DFT-LDA gives hexagonal NbReS4 [#187] (under 0.5 GPa pressure) an electronic density of states near the Fermi level (within about 0.2 eV) of 0.745 states/eV per atom.
SevenNet-l3i5 (machine-learned potential) gives monoclinic Mg3Pb3S4Se2 [#8] a volume of 23.7 Å³ per atom.
HSE06@PBE predicts that trigonal S5SeZn6 [#156] (-3% (0001) biaxial strain) has a calculated lowest direct bandgap of 2.627 eV.
DFT (PBEsol) gives rhombohedral FeHf2NiO6 [#146] ((0001) in-plane biaxial strain of +4.5%, no out-of-plane cell relaxation) a net magnetic moment μ of 0.60 μ_B/atom.
MACE-MPA-0 (machine-learned potential) predicts that hexagonal Co6Ge5SiZr [#183] (+1.5% (0001) biaxial strain) has a volume of 13.4 Å³ per atom.
DFT (PBE) predicts that rhombohedral BaO3Ti has a compression modulus of 95 GPa. Experimentally, it has a bulk modulus of 124 GPa (rhombohedral perovskite, 175 K, high-pressure neutron powder diffraction).
DFT (PBEsol) predicts that orthorhombic MoN4Ti4V3 [#25] has a heat of formation of -1.18 eV per atom.
DFT (PBE) gives Cd4S3Se [Pm] a calculated band gap of 1.01 eV.